{"formula": "HfSSe", "sg": "R3m, #160", "xc": "HSE06@PBE", "calculated band gap [eV]": 1.2}
{"formula": "Na8InHg3Pb4", "sg": "P-6m2, #187", "xc": "DFT-PBE", "ΔEf [eV per atom]": -0.2}
{"formula": "Cd3SSeTe", "sg": "Cm", "case": "Cm order with 57% unlike pairs", "xc": "DFT-PBE", "calculated band gap [eV]": 0.4}
{"formula": "Na4SnO3", "sg": "Cc", "case": "-2.4% biaxial strain in the (100) plane", "xc": "DFT-PBEsol", "electron effective mass [mₑ]": 1.45}
{"formula": "frankdicksonite (barium fluoride)", "case": "under uniaxial strain of +1.6% in the [111] direction, other dimensions fixed", "xc": "DFT-PBE", "remark": "doubtful", "mean nearest-neighbor separation [Å]": 2.709, "shortest Ba–X distance (X in the first shell) [Å]": 2.709}
{"formula": "SnReS3Se", "sg": "P3m1, #156", "xc": "rVV10", "a-axis lattice constant [Å]": 3.628, "c-axis lattice parameter [Å]": 11.64, "mass density [g/cm3]": 6.006, "mean nearest-neighbor separation [Å]": 2.550, "shortest Sn–X distance (X in the first shell) [Å]": 2.596, "distance from tin to the furthest atom in its first coordination sphere [Å]": 2.699}
{"formula": "Zn2HfSnO6", "sg": "R3, #146", "case": "at 4 GPa", "xc": "DFT-PBEsol", "remark": "without LO-TO splitting", "highest phonon wavenumber at q = 0 (without LO–TO splitting) [1/cm]": 739}
{"formula": "layered LiCoO2", "sg": "R-3m", "case": "+4.5% uniaxial strain along [0001], other dimensions held", "xc": "GW (G₀W₀@PBEsol)", "calculated band gap [eV]": 1.8}
{"formula": "Li2Sn2C3", "sg": "R3m, #160", "xc": "DFT-PBEsol", "a-axis lattice constant [Å]": 3.493, "c-axis lattice parameter [Å]": 27.56, "mass density [g/cm3]": 4.915, "mean nearest-neighbor separation [Å]": 2.160, "shortest Li–X distance (X in the first shell) [Å]": 2.162, "distance from lithium to the furthest atom in its first coordination sphere [Å]": 2.440}
{"formula": "Y3AlO6", "sg": "R3, #146", "case": "under biaxial strain of +1.6% in the (0001) plane", "xc": "CHGNet 0.3.0 (machine-learned potential)", "mean atomic volume [Å3/atom]": 13}
{"formula": "B2 RuTa", "sg": "Pm-3m, #221", "xc": "LDA+SOC", "electronic DOS in a window of about ±0.2 eV centered on the Fermi energy [states/eV per atom]": 1.581, "average Fermi velocity [10⁵ m/s]": 3.290}
{"formula": "Mn2PF", "sg": "Pm", "xc": "DFT-HSE06", "remark": "doubtful: differences from other cells or methods may come from unequal k-meshes, smearings or other settings", "maximum spin magnetic moment on a single atom [Bohr magnetons]": 4.046}
{"formula": "CdGeN2 (cadmium germanium nitride)", "sg": "P3m1, #156", "case": "under biaxial strain of +1% in the (10-10) plane", "xc": "DFT-PBEsol", "mean atomic volume [Å3/atom]": 14}
{"formula": "Pt4S7Te", "sg": "R3m, #160", "xc": "DFT-PBEsol", "remark": "doubtful", "hole effective mass (harmonic mean over directions) [mₑ]": 1.197}
{"formula": "HfMoN2", "sg": "P-3m1, #164", "case": "at 7.5 GPa", "xc": "DFT-PBEsol", "mean atomic volume [Å3/atom]": 10}
{"formula": "clinopyroxene magnesium metagermanate", "sg": "C2/c, #15", "case": "at 6 GPa", "xc": "PBEsol+D3(BJ)", "mean atomic volume [Å3/atom]": 10, "experiment": "MgGeO3 (C2/c) at ambient pressure: volume = 10.88 Å³/atom (293 K, diffraction)"}